DFT results

Mn(BF4)F in C2/c, (010) surface plane | r2SCAN+U | E_surf: 0.3 J/m2
CaLa2Cu6 in P6/mmm | isotropic Eliashberg theory in r2SCAN | Tc (iso. Eliashberg, r2SCAN, incl. any SOC correction): 0.5 K
HgAl2S4 in I-4 | HSE06 | Nv*K* for holes (HSE06): 4.3 | smallest principal hole effective mass (HSE06): 2.07 m₀ | largest eigenvalue of the HSE06 hole effective mass tensor: 2.36 m₀ | smallest HSE06-calculated vertical energy distance from the hole band to the next band near the VB edge: 0.00 eV | assured HSE06 complexity factor for holes: 3.7 | assured DOS mass md* for holes from HSE06: 4.62 m₀
La2Ni3Ga in P63/mmc | PBEsol | modulus of rigidity: 15 GPa | elastic modulus: 44 GPa
Sr3Nb2O8 in R-3m | HSE06 | calculated energy band gap: 5.8 eV
Zn4Ta2O9 in P-3c1 | G0W0@r2SCAN (with r2SCAN's spin-orbit coupling added) | calculated Eg^dir (G0W0+SOC): 5.29 eV | calculated offset of the smallest direct gap above the band gap in G0W0 with SOC: 0.10 eV
Sc3O4Br in Cmcm | r2SCAN (remark: without LO-TO splitting) | highest Γ-point phonon frequency: 652 cm^-1
Ca5Ga2Sb6 in Pbam | r2SCAN+rVV10 | r2SCAN full-QHA average linear CTE at room temperature: 15.2 ppm/°C | fraction of the positive contribution to thermal expansion canceled by modes with negative Grüneisen parameters at room temperature (r2SCAN): 0.00 %
indium titanate in Pnma | G0W0 with the Wannier-Mott model (from r2SCAN) (remark: with the binding by the Wannier-Mott model) | calculated optical energy gap from BSE on top of G0W0: 3.71 eV | lowest zero-momentum exciton energy EX (G0W0/BSE): 3.73 eV
Cd4SeS3 in R3m | HSE06 | κph(300 K) along a from HSE06 Boltzmann transport calculations: 10.19 W m-1 K-1 | b-axis lattice thermal conductivity at room temperature (HSE06, phonon BTE): 10.19 W m-1 K-1 | phonon thermal conductivity along c at room temperature from Boltzmann transport calculations with the HSE06 hybrid functional: 9.33 W m-1 K-1 | phonon MFP at 50% of cumulative κL at room temperature from the HSE06 Boltzmann transport equation: 215.9 nm | mean phonon thermal conductivity κph at room temperature for isotopically pure material (Boltzmann transport, HSE06): 10.18 W m-1 K-1 | Γ_4ph/Γ_total of heat-carrying phonons (HSE06, 300 K): 31.7 %
Ca2Ni3O8 in C2/m | r2SCAN+U | modulus of rigidity: 61 GPa | elastic modulus: 161 GPa
CsK2Ho(PO4)2 in P-3m1 | r2SCAN | E_f: -2.8 eV per atom
AgIn2AsS2 in Cc | HSE06 | calculated min. direct gap: 0.93 eV
HfNiBe4 in P-6m2 | r2SCAN | K0: 150 GPa
wurtzite gallium antimonide in P6_3mc | HSEsol | calculated energy band gap: 0.7 eV; vs lab value: GaSb (P63mc): band gap = 0.84 eV (nanostructure, monochromated valence EELS onset)
SrBiFeTiO6 in R3 | r2SCAN+U | maximum on-site magnetic moment: 3.97 μB | spontaneous magnetization: 0.00 T | energetic preference for ferromagnetism over the lowest-lying alternative ordering: -13 meV per magnetic atom
Th2C2Te in C2/c | r2SCAN | K0: 92 GPa
BaV4O9 in P2/c | r2SCAN+U, with HSE06's ε∞ | static k value: 17
Mn6Fe7 in R-3m | r2SCAN+DMFT at 600 K with a fixed double counting | relative resistivity variation (assumed scattering rate 1/τ → 0.1/τ): 4 % | paramagnetic PF (DMFT, 600 K): 0.4 μW/(cm K²) | electronic thermal conductivity κe in the paramagnetic state at 600 K from DMFT: 12.6 W m-1 K-1
YAlTeO6 in P-31c, (10-11) surface | r2SCAN (remark: may be polar) | E_surf: 1.6 J/m2
Cu3SiSe4 in I-42m | r2SCAN | product λ⟨ω²⟩ of EPC constant and mean square phonon frequency in r2SCAN, with any SOC correction: 117 meV² | logarithmic moment ω_log of the Eliashberg spectral function at the r2SCAN level, after any spin-orbit correction: 12.8 meV
Ti3C2N in Immm | isotropic Eliashberg theory in r2SCAN | Tc (iso. Eliashberg, r2SCAN, incl. any SOC correction): 0.5 K
Ce2ThO6 in Immm | r2SCAN | ε_elec from r2SCAN: 6.16
Rb2Ti2O5 in C2/m | HSE06 | magnetic moment per atom: 0.0 μB per atom
RuSn2 in I4/mcm | PBEsol | modulus of rigidity: 70 GPa | elastic modulus: 180 GPa
olivine-type lithium nickel phosphate | r2SCAN+U | modulus of rigidity: 68 GPa | elastic modulus: 170 GPa
Zr4SiC3 in P6_3/mmc, (10-10) surface plane | r2SCAN | work function: 3.3 eV
In3AlP4 in I-42m | r2SCAN | magnetic moment per atom: 0.0 μB per atom
TiCr2Po4 in C2/m | r2SCAN | magnetic moment per atom: 1.1 μB per atom
V3W5 in P4/mmm | the bands' velocities (r2SCAN, with PBEsol's spin-orbit correction) | r2SCAN plasma energy including any spin-orbit correction: 6.31 eV
marcasite-type ruthenium diphosphide in Pnnm | HSE06 | κph(300 K) along a from HSE06 Boltzmann transport calculations: 49.79 W m-1 K-1 | b-axis lattice thermal conductivity at room temperature (HSE06, phonon BTE): 52.96 W m-1 K-1 | phonon thermal conductivity along c at room temperature from Boltzmann transport calculations with the HSE06 hybrid functional: 57.75 W m-1 K-1 | phonon MFP at 50% of cumulative κL at room temperature from the HSE06 Boltzmann transport equation: 102.9 nm | mean phonon thermal conductivity κph at room temperature for isotopically pure material (Boltzmann transport, HSE06): 59.05 W m-1 K-1 | proportion of heat-carrying phonon scattering due to 4-phonon interactions at room temperature (Peierls-Boltzmann equation, HSE06 hybrid functional): 1.6 %
MnPd4Au4 in I4/mmm | r2SCAN | calculated energy band gap: 0.0 eV